* Ga₃InSe₃S (P3m1, #156), substitutional cadmium impurity at the gallium site (site 1 of 3), dopant: Cd, 8.33%: r2SCANh+D4 computed maximum bandgap in the neighbourhood of the Fermi energy 0.699 eV, computed E_LUMO − E_HOMO 0.000 eV
* AlInO₃ (R3c, #161), neutral oxygen monovacancy, 40-atom host supercell: GGA-PBEsol computed maximum bandgap in the neighbourhood of the Fermi energy 1.625 eV, computed E_LUMO − E_HOMO 1.625 eV
* Pb4S2SeTe (P2/m), neutral Te-on-S antisite (site 1 of 2), 32-atom cell: HSE06@PBE computed maximum bandgap in the neighbourhood of the Fermi energy 0.559 eV, computed E_LUMO − E_HOMO 0.559 eV
* SrSnS3 (Pnma): r²SCAN computed maximum bandgap in the neighbourhood of the Fermi energy 1.129 eV, computed E_LUMO − E_HOMO 1.129 eV
* ordered Mg₀.₅Zn₀.₅O (R3m, #160), neutral zinc on the magnesium site, 28-atom supercell under +3% (0001) biaxial strain ({111} of the parent cubic lattice): PBE0@PBE computed maximum bandgap in the neighbourhood of the Fermi energy 3.824 eV, computed E_LUMO − E_HOMO 3.824 eV [experimental value: Mg0.5Zn0.5O (alloy): band gap = 4.5 eV (film, metastable solid solution)]
* ordered Cd₀.₇₅Zn₀.₂₅Te (P4̄3m, #215), neutral tellurium monovacancy, 32-atom host supercell: GGA-PBEsol computed maximum bandgap in the neighbourhood of the Fermi energy 1.261 eV, computed E_LUMO − E_HOMO 1.261 eV
* ZnSr₂N₂ (I4/mmm, #139): HSE06 computed maximum bandgap in the neighbourhood of the Fermi energy 1.653 eV, computed E_LUMO − E_HOMO 1.653 eV
* silicon carbide (I4̄m2, #119), +1% biaxial strain in the (001) plane: GGA-PBEsol computed maximum bandgap in the neighbourhood of the Fermi energy 1.095 eV, computed E_LUMO − E_HOMO 1.095 eV [experimental value: unstrained SiC (α, P63mc): band gap = 3.0 eV (300 K)]
* ordered Mg₀.₅Cd₀.₅Se (I4̄2d, #122), neutral magnesium on the cadmium site, 32-atom host supercell: GGA-PBE computed maximum bandgap in the neighbourhood of the Fermi energy 1.708 eV, computed E_LUMO − E_HOMO 1.708 eV
* Mo₃S₄Te₂, neutral molybdenum monovacancy (next to 3 S and 3 Te) in a sheet, 27-atom host supercell: HSE06 computed maximum bandgap in the neighbourhood of the Fermi energy 0.677 eV, computed E_LUMO − E_HOMO 0.424 eV
* WSeTe (P6̄m2, #187): PBE+D3(BJ) computed maximum bandgap in the neighbourhood of the Fermi energy 0.726 eV, computed E_LUMO − E_HOMO 0.726 eV
* SnSSe (P-3m1), P substituting for Se, under -0.8% of biaxial strain in the (0001) plane (on the ordered crystal's own axes), 1 in 8: HSE06 (remark: doubtful) computed maximum bandgap in the neighbourhood of the Fermi energy 0.780 eV, M_tot per cell 1 μB, largest local spin magnetic moment μ_spin 0.315 μB [experimental value: SnSSe (alloy, P-3m1): band gap = 1.59 eV (nanostructure, diffuse reflectance)]
* CsNC (Amm2): HSE06@PBE computed maximum bandgap in the neighbourhood of the Fermi energy 5.607 eV, computed E_LUMO − E_HOMO 5.607 eV
* iridium(III) selenide (Pbcn, #60): HSEsol computed maximum bandgap in the neighbourhood of the Fermi energy 0.914 eV, computed E_LUMO − E_HOMO 0.914 eV
* ordered Al₀.₅Ga₀.₅N (P3m1, #156): PBE+D3(BJ) computed maximum bandgap in the neighbourhood of the Fermi energy 3.162 eV, computed E_LUMO − E_HOMO 3.162 eV
* CdSrNa₂Sb₂ (Pmc2₁, #26): HSE06@PBE computed maximum bandgap in the neighbourhood of the Fermi energy 0.730 eV, computed E_LUMO − E_HOMO 0.730 eV
* ZnS (R3m), Ga substituting for Zn (site 3 of 4), 1 in 16: GGA-PBE (remark: doubtful: the moment doesn't fit the electron count, so bands are partly filled on this k-mesh) computed maximum bandgap in the neighbourhood of the Fermi energy 1.895 eV, computed E_LUMO − E_HOMO 0.000 eV [experimental value: undoped ZnS (β, F-43m): band gap = 3.54 eV (300 K)]
* Mo₄S₆SeTe (Pm, #6), substitutional bromine impurity at the sulfur site (site 5 of 6), sublattice concentration 1/12: LDA computed maximum bandgap in the neighbourhood of the Fermi energy 0.267 eV, computed E_LUMO − E_HOMO 0.000 eV
* ordered MoSe₁.₅Te₀.₅ (Pmm2, #25), neutral tellurium monovacancy, 24-atom host supercell: PBE+D3(BJ) computed maximum bandgap in the neighbourhood of the Fermi energy 0.221 eV, computed E_LUMO − E_HOMO 0.221 eV [experimental value: MoSe1.5Te0.5 (alloy, P63/mmc): optical gap = 1.42 eV (1 layer, photoluminescence peak)]
* Al2AsSb (R3m): GGA-PBE computed maximum bandgap in the neighbourhood of the Fermi energy 0.477 eV, computed E_LUMO − E_HOMO 0.477 eV
* GeSi3O8 (Immm), neutral Ge-on-Si antisite (site 2 of 2), 36-atom cell: GGA-PBEsol computed maximum bandgap in the neighbourhood of the Fermi energy 3.385 eV, computed E_LUMO − E_HOMO 3.385 eV
* SnSiO4 (P2), N substituting for O (site 2 of 6), 8.33% N: GGA-PBE computed maximum bandgap in the neighbourhood of the Fermi energy 1.703 eV, computed E_LUMO − E_HOMO 0.390 eV
* rock-salt aluminum nitride: LDA computed maximum bandgap in the neighbourhood of the Fermi energy 4.443 eV, computed E_LUMO − E_HOMO 4.443 eV [experimental value: AlN (hexagonal): band gap = 6.2 eV (300 K, direct)]
* WMo3S4Se4 (Pm): GFN1-xTB (tight binding) (remark: doubtful: it relaxed to a cell whose proportions differ from the given one's by over 8%) computed maximum bandgap in the neighbourhood of the Fermi energy 1.156 eV, computed E_LUMO − E_HOMO 1.156 eV